* ordered In₀.₅Ga₀.₅S, sheet, 2L, θ = 0°, S aligned over a deeper S atom: HSE06+D3(BJ) calculated E_gap 2.23 eV
* HfSTe, sheet, bilayer, 180° twist, Te on top of Hf: PBE+D3(BJ) a-axis length 3.753 angstrom, nearest-neighbor distance averaged over all atoms 2.653 angstrom, distance between the outermost atomic planes 9.577 angstrom, vertical separation of the two layer centers 6.350 angstrom
* orthorhombic ordered TaAs₀.₅P₀.₅ (Imm2): PBE formation enthalpy -0.74 eV/atom
* monoclinic ordered Si₀.₃₇₅Ge₀.₃₇₅Sn₀.₂₅ (Pm), (1,1) superlattice: rVV10 (remark: doubtful: it includes the strain energy of another functional's geometry) formation enthalpy 0.13 eV/atom
* trigonal BrCd₂ClH₂O₂ (P3m1), (1,1) superlattice: GW (G0W0 from PBE) calculated E_gap 3.50 eV
* In2SeS, sheet, two layers, turned 180°, Se over S: HSE06@PBE (remark: doubtful) ionization energy 6.64 eV
* orthorhombic AsAuNa₂ (Cmcm): PET-OMAD-S (machine-learned potential) formation enthalpy -0.45 eV/atom
* trigonal ordered CdTe₀.₂₅S₀.₂₅Se₀.₅ (P3m1), (2,2) superlattice: PET-OMat-S (machine-learned potential) V/N 30.4 Å³ per atom
* monoclinic InMgN₃Si (Cc): PBEsol direction-averaged hole mass m_h (harmonic mean) 1.016 mₑ
* orthorhombic sodium tantalum oxide (Amm2): r2SCAN formation enthalpy -2.91 eV/atom; vs experiment: NaTaO3 (orthorhombic perovskite, Pnma): formation enthalpy = -1378 kJ/mol (powder, 298 K, oxide melt solution calorimetry with thermochemical cycle)
* monoclinic CoCu₂Ni (P2/c), (2,2) superlattice: PBE D(E) averaged from about 0.4 eV below to about 0.4 eV above E_F 0.857 states/eV per atom, spin polarization around the Fermi energy -54.69 %, largest atomic spin magnetic moment 1.653 μ_B
* In2S3, sheet, two layers, parallel, S over S: PBE+D3(BJ) interlayer binding energy of the bilayer 0.207 J m⁻²
* monoclinic Ge₄Ni₂PtRu (Pm): revPBE formation enthalpy -0.26 eV/atom
* boron phosphide, sheet: HSE06 conduction band minimum below the vacuum level 4.07 eV
* triclinic ordered Mg₀.₅Zn₀.₅SiS₃ (P1), (1,1) superlattice: PBEsol V/N 21.3 Å³ per atom
* triclinic B₄CoFePdPt (P1), (2,2) superlattice: vdW-DF-cx (remark: doubtful: it includes the strain energy of another functional's geometry) formation enthalpy -0.22 eV/atom